First-principles data

[DFT-PBE] Sr2AlBiO6 (Fm-3m): atomic volume = 13.0 Å^3/atom
[DFT (LDA)] Ca2OsO4 (Cmce) (remark: doubtful): atomic volume = 12.0 Å^3/atom
[PET-MAD-S 1.6 (machine-learned potential)] L12 LaPd3: atomic volume = 18.5 Å^3/atom [observed: volume = 18.98 Å³/atom (diffraction)]
[SevenNet-l3i5+D3(BJ) (machine-learned potential)] ordered Ba0.5Ca0.5TiO3 (P4/mmm), -2.4% biaxial strain in the (110) plane: atomic volume = 11.8 Å^3/atom
[SevenNet-l3i5 (machine-learned potential)] K2ReI6 (Fm-3m): atomic volume = 41.0 Å^3/atom [observed: K2ReI6 (Pc): volume = 38.75 Å³/atom (295 K, diffraction)]
[PBE+rVV10L] Bi2SbTe3 (P3m1): atomic volume = 34.0 Å^3/atom
[DFT-PBE] GaSbTe3 (Cc): atomic volume = 36.0 Å^3/atom
[DFT-PBEsol] TaSi2 (I4/mmm): atomic volume = 14.4 Å^3/atom [observed: TaSi2 (P6422): volume = 14.47 Å³/atom (diffraction)]
[DFT-PBEsol] In2TlScBr6 (Fm-3m), at 8 GPa: atomic volume = 28.8 Å^3/atom
[PET-OMat-S (machine-learned potential)] ordered Cd0.8Hg0.2Te (R3m): atomic volume = 36.5 Å^3/atom
[DFT (LDA)] TlCu4Se3 (P4/mmm), -2% uniaxial strain along [001]: atomic volume = 18.1 Å^3/atom
[DFT-PBE] Ga2AlAs3 (Cm), -1.5% uniaxial strain along [100]: atomic volume = 23.7 Å^3/atom
[DFT-PBEsol] Ga3PAs2 (Cc): atomic volume = 21.8 Å^3/atom
[DFT-PBE] NiAgCu2 (P4mm): atomic volume = 13.1 Å^3/atom
[GFN1-xTB (tight binding)] ordered InP0.8As0.2 (R3m), +3% biaxial strain in the (0001) plane: atomic volume = 27.8 Å^3/atom
[PBE+D3(BJ)] AuInCl4 (C2/m), at 0.5 GPa: atomic volume = 24.9 Å^3/atom
[DFT-PBE] ordered SrBiO2Br0.5Cl0.5 (Amm2), -2.25% biaxial strain in the (001) plane: atomic volume = 21.0 Å^3/atom
[DFT (LDA)] K2CdF2Cl2 (P4/mmm): atomic volume = 24.0 Å^3/atom
[DFT-PBEsol] ScInAl4N6 (Cm): atomic volume = 11.7 Å^3/atom
[DFT-PBE] LaTiO3 (P3m1): atomic volume = 13.5 Å^3/atom [observed: LaTiO3 (Pm-3m): volume = 12.05 Å³/atom (diffraction)]
[DFT-PBEsol] Pt4AlTlP3I3 (P3m1), -4.5% uniaxial strain along [0001]: atomic volume = 21.0 Å^3/atom
[DFT (LDA)] ordered MgSe0.75S0.25 (Pm-3m): atomic volume = 19.5 Å^3/atom
[DFT-PBE] rhombohedral LaAlO3 (R-3c): atomic volume = 11.2 Å^3/atom [observed: volume = 11.05 Å³/atom (diffraction)]
[BLYP] MnTe (R-3m): atomic volume = 26.3 Å^3/atom [observed: MnTe (P63/mmc): volume = 26.62 Å³/atom (diffraction)]